Computed values

With PBEsol+DMFT, we obtain for CoNiAgAl3 in P4mm a calculated E_g of 0.0 eV.

Calculations on CH4N2Se in P21/c (on the lattice of CH4N2S) with HSE06+D3 yield a calculated E_g of 4.9 eV.

Calculations on HfZr2Pt2NiAl3 in Cm with hybrid DFT (HSE06) yield a calculated E_g of 0.0 eV.

When CuGeO3 (Pmma) is measured, the optical gap is 3.5 eV (roughly, at an unstated temperature, from the absorption edge). Calculations on orthorhombic CuGeO3 in Pmma with PBEsol+SOC yield a calculated E_g of 0.0 eV.

With WC, we obtain for cubic PbVO3 in Pm-3m a calculated E_g of 0.0 eV.

Calculations on Ti4Ru3 in R-3 with hybrid DFT (HSE06) yield a calculated E_g of 0.0 eV.

With DFT (r2SCAN), we obtain for PdPt2Si4 in R-3m (-2.4% biaxial strain in the (0001) plane) a calculated E_g of 0.0 eV.

Calculations on FeCoNi2B4 in Pm (-3% uniaxial strain along [100]) with DFT (r2SCAN) yield a calculated E_g of 0.0 eV.

With B1WC, we obtain for Li2MgSiS4 in I-4 (+2% biaxial strain in the (001) plane, other dimensions held) a calculated E_g of 4.5 eV.

As measured, Pd0.5Co0.5 (alloy) has a band gap of 0 eV (metallic, no gap). With PBEsol+DMFT, we obtain for CoPd in P4/nmm a calculated E_g of 0.0 eV.

With hybrid DFT (HSE06), we obtain for Ta2Re in I4/mmm a calculated E_g of 0.0 eV.

Calculations on InAlBAs3 in P3m1 (P3m1 order with 33% unlike pairs) with DFT (LDA) yield a calculated E_g of 0.0 eV.